HSE06 gives cadmium substituting for silicon (CdSi) in C54-TiSi2 (25% Cd-doped) a density of states within about 0.4 eV of the Fermi level of 0.555 states/eV per atom.

r²SCAN predicts that TlBO3 [R-3c] has a mean electron mass of 0.34 electron masses.

TPSS gives a neutral zinc-on-sodium antisite defect (ZnNa) in NaZnSb [P4/nmm] (referenced to the elemental phases, 24 atoms per supercell, biaxial ε∥ = -1.5% in (001)) (remark: doubtful: it includes the strain energy of another functional's geometry) a defect formation energy of 1.77 eV.

PBEsol gives the (001) surface of Ba2PdGa2 [C2/m] (10.6 Å film) a density of states within about 0.2 eV of the Fermi level of 0.785 states/eV per atom.

HSE06 gives SrCuInS3 [P2_1/m] a theoretical band gap of 1.71 eV.

LDA gives Zr4Rh4Sb3As [P-43m] a hole mass (harmonic mean over directions) of 0.414 m_e.

LDA gives Mg2Cd3STe4 [R3m] a mean electron mass of 0.10 electron masses.

PET-MAD-S 1.6+D3(BJ) (machine-learned potential) gives an isolated sheet of Mo4S5Se2Te [Pm] (number of layers: 2) a cleavage energy of 0.45 J/m².

PET-OMAD-S (machine-learned potential) gives Ag5Cu2Al7 [P-6m2] an energy of formation of -0.09 eV per atom.

r2SCAN+rVV10 gives YTaN2O(001) surface [Pnma] (film thickness 11.0 Å) an ionization potential of 5.19 eV.

optB88-vdW gives wurtzite-stannite Cu2CdSiS4 a theoretical widest gap near the Fermi level of 1.057 eV and a theoretical gap between filled and empty levels of 1.057 eV. In the lab, it shows an optical gap of 2.52 eV (at an unstated temperature, by diffuse reflectance spectroscopy).

r²SCAN predicts that ZrTa2Si2 [P4/mbm] has an energy of formation of -0.68 eV per atom.

r²SCAN predicts that sulfur substituting for chlorine (SCl) (1-fold site) in Rb2PdHg2Cl8 [C2/m] (1 out of 16) has a net spin moment of the cell of 1 μB and a largest spin moment on one atom of 0.367 μB.

PBEsol predicts that PdCu4(010) surface [C2/m] (film thickness 3.7 Å) has a surface energy of 1.85 J/m².

HISS gives the (010) surface of Rb2Li2PbO4 [C2/m] (3.4 Å film) a theoretical band gap of 3.48 eV.

HSE06+D3(BJ) gives Hf3Zr2S5Se5 [Cm] (remark: doubtful: it includes the strain energy of another functional's geometry) an energy of formation of -1.69 eV per atom.